DFT results

PBE predicts that rock-salt AgCl [Fm-3m, No. 225] (uniaxial strain ∥ [001]: -0.8%) (remark: without LO-TO splitting) has a highest optical phonon frequency at Γ of 103 1/cm. Experimentally, unstrained AgCl (Fm-3m) has a highest zone-centre phonon of 119 cm⁻¹ (25 K, far-infrared reflection).
LDA predicts that antifluorite K<sub>2</sub>O (uniaxial strain ∥ [111]: +0.8%) (remark: without LO-TO splitting) has a highest optical phonon frequency at Γ of 240 1/cm.
MACE-MPA-0 (machine-learned potential) gives lonsdaleite (C) (+2% (0001) biaxial strain, out-of-plane dimension fixed) (remark: without LO-TO splitting) a highest optical phonon frequency at Γ of 1205 1/cm. When unstrained C (diamond, Fd-3m) is measured, the highest zone-centre phonon is 1332 cm⁻¹ (single crystal, T2g, Raman).
PET-OMAD-S (machine-learned potential) gives CdZnTe2 [P3m1] (remark: without LO-TO splitting) a highest optical phonon frequency at Γ of 176 1/cm.
PBEsol predicts that wurtzite GaP (remark: without LO-TO splitting) has a highest optical phonon frequency at Γ of 370 1/cm. Experimentally, GaP (F-43m) has a highest zone-centre phonon of 366 cm⁻¹ (300 K, infrared reflectivity).
rigid-ion Morse (force field) gives α-LiAlO<sub>2</sub> [R-3m, No. 166] (uniaxial strain ∥ [1-100]: +2.4%) (remark: without LO-TO splitting) a highest optical phonon frequency at Γ of 839 1/cm.
PET-OMat-S (machine-learned potential) predicts that Bi [P4/nmm, No. 129] (at p = 1.5 GPa) (remark: without LO-TO splitting) has a highest optical phonon frequency at Γ of 57 1/cm. In the lab, Bi (rhombohedral, R-3m) at ambient pressure shows a highest zone-centre phonon of 90 cm⁻¹ (single crystal, 300 K, Raman scattering).
MACE-MPA-0 (machine-learned potential) predicts that Rb2TaNbO6 [Fm-3m] (remark: without LO-TO splitting) has a highest optical phonon frequency at Γ of 824 1/cm.
MACE-MPA-0 (machine-learned potential) gives Al2PSb [R3m] (+0.5% biaxial strain in the (0001) plane) (remark: without LO-TO splitting) a highest optical phonon frequency at Γ of 405 1/cm.
SevenNet-0 (machine-learned potential) gives TiRuO<sub>4</sub> [P-42<sub>1</sub>m, No. 113] (remark: without LO-TO splitting) a highest optical phonon frequency at Γ of 704 1/cm.
PBEsol+D3 predicts that delafossite CuInO2 [R-3m] (+0.8% biaxial strain in the (11-20) plane) (remark: without LO-TO splitting) has a highest optical phonon frequency at Γ of 644 1/cm. When unstrained CuInO2 (3-layer polytype, R-3m) is measured, the highest zone-centre phonon is 678 cm⁻¹ (powder, Raman).
SevenNet-0 (machine-learned potential) predicts that Ge<sub>3</sub>ZrTi<sub>2</sub>O<sub>9</sub> [P4/mmm, No. 123] (remark: without LO-TO splitting) has a highest optical phonon frequency at Γ of 798 1/cm.
MACE-MPA-0 (machine-learned potential) gives Fe<sub>2</sub>PtCo [Pmmm, No. 47] (remark: without LO-TO splitting) a highest optical phonon frequency at Γ of 218 1/cm.
SevenNet-0 (machine-learned potential) gives InGa3As4 [Amm2] (remark: without LO-TO splitting) a highest optical phonon frequency at Γ of 218 1/cm.
PBE gives Li<sub>2</sub>SbNbO<sub>6</sub> [R-3, No. 148] (remark: without LO-TO splitting) a highest optical phonon frequency at Γ of 778 1/cm.
MACE-MPA-0 (machine-learned potential) predicts that Pb<sub>2</sub>HfSnO<sub>6</sub> [Pmm2, No. 25] (remark: without LO-TO splitting) has a highest optical phonon frequency at Γ of 709 1/cm.
r2SCAN+rVV10 predicts that 1T-PtSe<sub>2</sub> (remark: without LO-TO splitting) has a highest optical phonon frequency at Γ of 227 1/cm.
PBE gives alpha-quartz SiO<sub>2</sub> (biaxial ε<sub>∥</sub> = -1%, (0001) plane) (remark: without LO-TO splitting) a highest optical phonon frequency at Γ of 1134 1/cm. As measured, unstrained SiO2 (P3221) has a highest zone-centre phonon of 1157 cm⁻¹ (1.5 K, infrared reflectivity fit).
PBEsol gives TaNbC2 [P-6m2] (+1.6% biaxial strain in the (0001) plane) (remark: without LO-TO splitting) a highest optical phonon frequency at Γ of 706 1/cm.
PET-OMat-S (machine-learned potential) predicts that TiO<sub>2</sub> [Pnma, No. 62] (strained +2.25% in shear between [100] and [001]) (remark: without LO-TO splitting) has a highest optical phonon frequency at Γ of 977 1/cm. In the lab, unstrained TiO2 (rutile, P42/mnm) shows a highest zone-centre phonon of 826 cm⁻¹ (B2g, highest Raman-active mode).
MACE-MPA-0 (machine-learned potential) gives Mo<sub>2</sub>Ru<sub>2</sub>NiSi<sub>4</sub> [P3m1, No. 156] (remark: doubtful: it relaxed to a cell whose proportions differ from the given one's by over 8%; without LO-TO splitting) a highest optical phonon frequency at Γ of 301 1/cm.
PBEsol predicts that BaSi2 [P6/mmm] (at 1 GPa) (remark: without LO-TO splitting) has a highest optical phonon frequency at Γ of 449 1/cm. In the lab, BaSi2 (orthorhombic, Pnma) shows a highest zone-centre phonon of 486 cm⁻¹ (film, Raman microscopy).
PBEsol+D3 predicts that wurtzite ZnSe (+2.4% (10-10) biaxial strain, out-of-plane dimension fixed) (remark: without LO-TO splitting) has a highest optical phonon frequency at Γ of 210 1/cm. Measurements on unstrained ZnSe (zinc blende, F-43m) find a highest zone-centre phonon of 205 cm⁻¹ (powder, 300 K, Raman scattering).
PBE predicts that SrZrC<sub>4</sub> [C2/m, No. 12] (remark: without LO-TO splitting) has a highest optical phonon frequency at Γ of 1613 1/cm.
PET-OMat-S+D3(BJ) (machine-learned potential) predicts that cubic AlP (uniaxial strain ∥ [110]: +1.2%) (remark: without LO-TO splitting) has a highest optical phonon frequency at Γ of 441 1/cm. Measurements on unstrained AlP (sphalerite, F-43m) find a zone-centre TO phonon of 439 cm⁻¹ (298 K).
MACE-MPA-0 (machine-learned potential) gives LaRu<sub>2</sub>Ge<sub>2</sub> [I4/mmm, No. 139] (+2% (110) biaxial strain, out-of-plane dimension fixed) (remark: without LO-TO splitting) a highest optical phonon frequency at Γ of 246 1/cm.
PET-OMat-S (machine-learned potential) predicts that FePtCo [P3m1, No. 156] (remark: without LO-TO splitting) has a highest optical phonon frequency at Γ of 255 1/cm.
GFN1-xTB (tight binding) gives ordered Si<sub>0.5</sub>Sn<sub>0.5</sub> [Pmma, No. 51] (biaxial ε<sub>∥</sub> = +1.5%, (001) plane) (remark: without LO-TO splitting) a highest optical phonon frequency at Γ of 448 1/cm.
PBEsol predicts that SrSnO<sub>3</sub> [Imma, No. 74] (remark: without LO-TO splitting) has a highest optical phonon frequency at Γ of 729 1/cm.
PET-OMat-S (machine-learned potential) predicts that Nb<sub>2</sub>N [P-3m1, No. 164] (remark: without LO-TO splitting) has a highest optical phonon frequency at Γ of 523 1/cm.
LDA predicts that NiSi<sub>2</sub> [Fm-3m, No. 225] (uniaxial strain ∥ [001]: -1.6%) (remark: without LO-TO splitting) has a highest optical phonon frequency at Γ of 353 1/cm.
PET-MAD-S 1.6+D3(BJ) (machine-learned potential) gives NbP [I41md] (-4.5% biaxial strain in the (100) plane) (remark: without LO-TO splitting) a highest optical phonon frequency at Γ of 417 1/cm. Experiment gives unstrained NbP (I41md) a highest zone-centre phonon of 391 cm⁻¹ (single crystal, Raman at room temperature).